Simulation summary

ScAuGa2 (Cmcm) by r²SCAN => average volume per atom 17.6 Å^3/atom
V2ZrSe4 (Cm, no. 8) by r²SCAN => effective hole mass along a direction tilted 4° from the normal to the b–c plane 2.6 mₑ, effective mass of holes in the b direction 2.9 mₑ, hole effective mass mh* at 4° from [001] 4.0 mₑ
Ta2Cr2CoNi (Amm2) by r²SCAN => number of electrons in occupied 5d states per Ta atom 4.0, band center ε_5d − EF of occupied Ta states -2.44 eV, number of electrons in occupied 3d states per Cr atom 5.2, band center ε_3d − EF of occupied Cr states -2.09 eV, number of electrons in occupied 3d states per Co atom 7.8, band center ε_3d − EF of occupied Co states -2.50 eV
AgAsSe2 (P3m1, no. 156) by r²SCAN+rVV10 => energy above the ground-state hull 120 meV/atom, cohesion energy 2.93 eV per atom, calculated density 5.33 g/cm3
WAlInO6 (P-31c, no. 163) by r²SCAN => bulk modulus 187 GPa
Mg2PbRb3Cl9 (P-3m1, no. 164) by r²SCAN+rVV10 => mean atoms-in-molecules (AIM) charge on Rb 0.89 e, mean atoms-in-molecules (AIM) charge on Pb 1.34 e, mean atoms-in-molecules (AIM) charge on Mg 1.74 e, mean atoms-in-molecules (AIM) charge on Cl -0.83 e
Sr3H5Br (Cmcm, no. 63) by r²SCAN => electric field gradient Vzz at Br -2.14 ×10²¹ V/m², (Vxx − Vyy)/Vzz at the Br site 0.18, Br quadrupolar coupling magnitude 16.0 MHz, highest Br NQR frequency 8.03 MHz
CrSrF4 (C2/c, no. 15) by r²SCAN+U => electron effective mass me* along the b direction 8.3 mₑ, me* at 17° from c 16 mₑ, electron effective mass m* along a direction tilted 17° from the reciprocal axis a* 27 mₑ
AlCo3La3 (Cmcm, no. 63) by r²SCAN => number of electrons in occupied 3p states per Al atom 2.3, band center ε_3p − EF of occupied Al states -2.24 eV
Rb2ZnNp2S6 (C2/m) by HSE => calculated smallest direct band-gap energy Eg,dir 2.47 eV
Ti2Sc2O5Se2 (I4/mmm, no. 139) by r²SCAN => me* 0.98 mₑ
Al3Ta3B (Fd-3m, no. 227) by r²SCAN => B quadrupolar coupling magnitude 0.398 MHz, highest B NQR frequency 0.199 MHz
Pt2WV (Cmmm, no. 65) by r²SCAN => number of electrons in occupied 3d states per V atom 3.9, band center ε_3d − EF of occupied V states -1.90 eV, number of electrons in occupied 5d states per W atom 5.0, band center ε_5d − EF of occupied W states -3.16 eV, number of electrons in occupied 5d states per Pt atom 8.8, band center ε_5d − EF of occupied Pt states -4.55 eV
TiO(SO4) (titanium oxysulfate) (C2/c, no. 15) by r²SCAN => ∂Eg/∂p 19.6 meV/GPa, calculated volume deformation potential of the band gap aV -1.18 eV, calculated hydrostatic deformation potential of the lowest direct gap (dE/d ln V) -1.36 eV, K 60.3 GPa
PtCs2Po2 (Immm, no. 71) by r²SCAN+rVV10 => nearest-neighbour Pt–Po distance 2.75 Å, nearest-neighbour Cs–Po distance 3.82 Å
C6H5N2Cl (P-1) by r²SCAN+rVV10 => average volume per atom 11.2 Å^3/atom [experimental value: volume 12.61 Å³/atom (123 K, diffraction)]
V2HgO2F8 (P-1, no. 2) by r²SCAN+rVV10 => number of electrons in occupied 5d states per Hg atom 9.9, occupied Hg 5d band centre relative to the VBM -3.28 eV, number of electrons in occupied 3d states per V atom 2.8, occupied V 3d band centre relative to the VBM -2.80 eV, number of electrons in occupied 2p states per O atom 4.3, occupied O 2p band centre relative to the VBM -1.19 eV
NiCoLa2Si4 (Amm2, no. 38) by r²SCAN => electric field gradient Vzz at Co 0.95 ×10²¹ V/m², (Vxx − Vyy)/Vzz at the Co site 0.00, Co quadrupolar coupling magnitude 9.61 MHz, highest Co NQR frequency 2.06 MHz, electric field gradient Vzz at Ni 1.59 ×10²¹ V/m², (Vxx − Vyy)/Vzz at the Ni site 0.76
MnMgBiO6 (P-1, no. 2) by r²SCAN shifted to the HSE06 gap => zero-frequency electronic refractive index 2.91, high-frequency dielectric constant 8.49, real refractive index (589 nm) 2.24, optical birefringence (λ → ∞) 0.986, birefringence at a wavelength of 589 nm 0.459, threshold energy for direct absorption of 1 per micrometer 1.35 eV
Ga2Cu4Ba3 (C2/m, no. 12) by r²SCAN => volume-normalized absorption cross section of a small nanosphere in water (400–700 nm) 29 μm²/μm³, volume-normalized absorption cross section of a small nanosphere in water (700–1350 nm) 5.6 μm²/μm³
BaAuIn2Sn (Imm2) by r²SCAN => reflectance dip wavelength 520 nm, R_min at the reflectivity dip 53 %
Sc4Ga5Si2 (P2/m) by r²SCAN => Sc 3d projected DOS at the Fermi level (states/eV per Sc atom) 0.69, Ga 4s projected DOS at the Fermi level (states/eV per Ga atom) 0.047, Ga 4p projected DOS at the Fermi level (states/eV per Ga atom) 0.29, Si 3p projected DOS at the Fermi level (states/eV per Si atom) 0.15
Tl4InBr7 (C2/m) by r²SCAN+rVV10 => formation enthalpy -0.93 eV per atom
IrFeKO6 (C2, no. 5) by r²SCAN+U => largest sphere-integrated spin magnetic moment 3.19 μ_B
AlCr5Ta6 (Immm, no. 71) by r²SCAN => worst-axis resistivity scaling figure of merit ρ0 × λ 22.2 ×10⁻¹⁶ Ω m²
IrGdCl6 (C2, no. 5) by r²SCAN+rVV10 => calculated smallest direct band-gap energy Eg,dir 2.40 eV, calculated band gap with SOC 2.19 eV
Ca2Cu4GaGe3 (P-4m2) by r²SCAN => volume-normalized absorption cross section of a small nanosphere in water (400–700 nm) 28 μm²/μm³, volume-normalized absorption cross section of a small nanosphere in water (700–1350 nm) 5.0 μm²/μm³
NpCeLi2S4 (P2/m, no. 10) by r²SCAN shifted to the HSE06 gap => index of refraction at 589 nm approximately perpendicular to the bc-plane 2.48, nb(589 nm) 2.88, index of refraction at 589 nm for light polarized 4° from the c-axis 3.17
Al5NiCo4 (P4/mmm, no. 123) by r²SCAN => magnetic moment per atom 0.00 Bohr magnetons per atom
AuTeO4 (C2/m, no. 12) by r²SCAN => elastic stiffness constant C46 31.7 GPa
PdCo2Rb2S4 (C2/m, no. 12) by r²SCAN => number of electrons in occupied 4p states per Rb atom 6.0, occupied Rb 4p band centre relative to the VBM -11.71 eV, number of electrons in occupied 3d states per Co atom 7.7, occupied Co 3d band centre relative to the VBM -1.79 eV, number of electrons in occupied 4d states per Pd atom 9.0, occupied Pd 4d band centre relative to the VBM -3.18 eV
Ga8Fe4Y (I4/mmm, no. 139) by r²SCAN => D(EF) 0.40 per eV per atom